Computed values

GGA-PBE predicts that the (010) C54 titanium disilicide surface (Fddd) (6.1-Å-thick slab) has a DOS within ~0.2 eV of E_F of 0.590 states/eV per atom.
When SSeW (R3m) is measured, the optical gap is 1.77 eV (film, 1 layer, 295 K, micro-photoluminescence peak). HSE06@PBE predicts that a nanosheet of rhombohedral SSeW (R3m) (3L) has a theoretical energy gap of 1.0 eV.
GGA-PBE predicts that a neutral C monovacancy (V_C) (site 4 of 8) in trigonal C2SnZr (P3m1) (48-atom host supercell) has an average outward displacement of the defect's nearest neighbors of 0.004 Å and a largest displacement magnitude among host-lattice atoms of 0.055 Å.
GGA-PBE gives a (110) slab of tetrataenite (FeNi) (10.7-Å-thick slab) a surface energy per unit area of 2.4 J/m2.
GGA-PBE predicts that the (11-20) trigonal AlGaNP surface (P3m1) (5.2-Å-thick slab) has a conduction band minimum below the vacuum level of 4.1 eV.
r2SCAN meta-GGA predicts that the (11-20) rhombohedral As3Ga2In3P2 surface (R3m) (8.3-Å-thick slab) has a theoretical direct gap E_g,dir of 1.506 eV.
In the lab, Au2K (P63/mmc) shows a = 5.623, c = 9.791 Å (diffraction). GGA-PBE gives MgZn2-type Au2K a lattice parameter along the a axis of 5.786 Å, a c-axis lattice parameter of 9.860 Å, a calculated density of 10.06 g/cc, an average nearest-neighbor distance of 3.068 Å and a smallest interatomic separation of 2.878 Å.
GGA-PBEsol gives a Pb-for-In substitution (Pb_In) (site 3 of 4) in rhombohedral AsIn4P3 (R3m) (1 of 16 replaced) an energy of substitution of 1.4 eV.